Simulation summary

PBEsol predicts that a (101̄0)-oriented surface of Ca₂PdAl₃ in No. 194 (4.8 Å film) has an E_vac − E_F of 3.16 eV.

HSE06 predicts that a (010)-oriented surface of Cu₂GeS₂Se in No. 44 (22.4 Å film) has an ionisation energy of 5.21 eV.

r²SCAN predicts that La₄Ni₅PtMn₂Si₈ in No. 121 has a density of states N(E) averaged over approximately E_F ± 0.4 eV of 0.472 states/eV per atom, a spin polarisation in the vicinity of the Fermi level of 9.10 %, a largest on-site spin moment of 3.550 μB and an energy relative to the composition-weighted average of La₂Ni₃MnSi₄ and La₂Pt₃MnSi₄ in their P4̄m2 forms of -11.23 meV atom⁻¹.

HSE06+D3(BJ) gives an ultrathin sheet of NbReS₄ in No. 2 (1 layer) (remark: doubtful) a calculated minimum direct energy gap of 0.800 eV. In the lab, NbReS4 (alloy, P-6m2) shows an optical gap of 1.03 eV (1 layer, FTIR absorption onset).

HSE06 predicts that a (110) surface slab of RuNi₂Cu₂Al₅ (about 8 Å thick (on the ordered crystal's own axes), with In for the outermost Al) has a calculated energy band gap of 0.00 eV.

HSEsol gives a (010)-oriented surface of MgHgZnTe₃ in No. 8 (8.9 Å film) a CBM depth below vacuum of 3.59 eV.

WC gives Pb-site Sb (Sb_Pb) (site 7 of 9) in Pb₅Ge₃O₁₁ in No. 143 (1 in 15) (remark: doubtful: it includes the strain energy of another functional's geometry) a ΔE_sub of 1.75 eV.

r²SCAN predicts that a neutral I vacancy (V_I) (3-fold site) in vacancy-ordered double perovskite Rb₂TeI₆ in No. 128 (36-atom cell, from the pure elements) has an E_form of 1.18 eV.

HSE06 predicts that the (001) surface of BaAgSbSe3 in P21/m (9.0 Å film) has a CBM depth below vacuum of 3.81 eV.

r2SCAN+SOC predicts that the (100) surface of WTi3C4 in I4/mmm (10.7 Å film) has an E_vac − E_F of 3.84 eV.

r²SCAN gives Sn-site In (In_Sn) in Zn₂SnSe₄ in No. 82 (1 in 5) a ΔE_sub of 0.32 eV.

LDA gives a (110)-oriented surface of RhSn₄ in No. 68 (5.5 Å film) an E_vac − E_F of 4.54 eV.

PBEsol+DMFT predicts that a (010)-oriented surface of HfNiP in No. 62 (7.3 Å film) has a long-time d-shell moment in the paramagnet (maximum over sites) of 0.049 μB, an instantaneous d-shell moment (maximum over sites) of 0.996 μB and a quasiparticle mass enhancement 1/Z of 1.085.

PET-MAD-S 1.6 (machine-learned potential) predicts that ScZrRuIn in P4mm has a lowest q = 0 optical phonon frequency ν_opt (minus sign if imaginary) of 81.29 cm^-1.

HSE06 predicts that a substitutional Y dopant (Y_W) (14-fold site) in W in No. 223 (1 in 32) has a density of states N(E) averaged over approximately E_F ± 0.4 eV of 0.356 states/eV per atom.

vdW-DF3-opt1 gives a neutral Sn-on-Ca antisite (Sn_Ca) in Ca₂CoSn₈ in No. 123 (33-atom cell, from the pure elements) (remark: doubtful: it includes the strain energy of another functional's geometry) an E_form of 2.20 eV.

PBEsol+DMFT gives a (001)-oriented surface of pyroxene SrCoGe₂O₆ (7.9 Å film) a long-time d-shell moment in the paramagnet (maximum over sites) of 2.938 μB and an instantaneous d-shell moment (maximum over sites) of 2.951 μB.

HSE06 gives Sr substituting for V in D022 VAl3 in I4/mmm (1 in 9) a ΔE_sub of 4.57 eV.

HSE03 gives the (10-10) surface of Y3RuAl3Sn2 in P-62m (6.2 Å film) an E_vac − E_F of 3.72 eV.

HSE06 predicts that a (100)-oriented surface of FePd₂Cu in No. 139 (5.8 Å film) (remark: doubtful: it includes the strain energy of another functional's geometry) has a surface energy σ of 1.51 J/m2.

optB88-vdW gives Ga-site As (As_Ga) in chalcopyrite CuGaTe₂ (1 in 8) a calculated largest energy gap near the Fermi level of 0.282 eV and a calculated occupied-unoccupied gap of 0.282 eV. Experimentally, undoped CuGaTe2 (chalcopyrite, I-42d) has a band gap of 1.24 eV (direct).

r2SCAN+D3(BJ) predicts that HfNbSeTe₃ in No. 6 has a unit cell dimension a of 6.516 Å, a b lattice parameter of 3.751 Å and a unit-cell parameter c of 6.694 Å.

r²SCAN predicts that FeCo₆Ni₅ in No. 71 (remark: without LO-TO splitting) has a maximum zone-center phonon frequency (no LO-TO splitting) of 281 cm^-1.

PET-OMat-S (machine-learned potential) predicts that Y₃PS₂ in No. 164 has a mean atomic volume of 21.7 Å3/atom.

r²SCAN gives the (100) surface of TiMoN in P4/nmm (4.6 Å film) a surface energy σ of 2.90 J/m2.

PBEsol gives a (112̄0)-oriented surface of SrHfB₂C₂ in No. 164 (4.4 Å film) an E_vac − E_F of 2.68 eV.

HSEsol predicts that a (010)-oriented surface of WMo₂Ge₆ in No. 71 (16.4 Å film) has a density of states N(E) averaged over approximately E_F ± 0.2 eV of 0.248 states/eV per atom.

HISS predicts that a (100)-oriented surface of VW₈ in No. 139 (9.4 Å film) has an E_vac − E_F of 4.07 eV.

optB86b-vdW gives Pt substituting for Ca in CaSnO3 in R-3 (1 in 6) (remark: doubtful: it includes the strain energy of another functional's geometry) a ΔE_sub of 8.30 eV.

r²SCAN predicts that the (110) surface of Ca2LaRh in Cmcm (11.2 Å film) has a surface energy σ of 0.82 J/m2.

r2SCAN+rVV10 gives a (110)-oriented surface of Ti₅NiGa₄ in No. 123 (3.9 Å film) an E_vac − E_F of 3.95 eV.

HISS+SOC predicts that a neutral S vacancy (V_S) (site 1 of 3) in a sheet of Hf₂PtS₃Se₃ (27-atom cell) has an ionisation energy of 6.39 eV.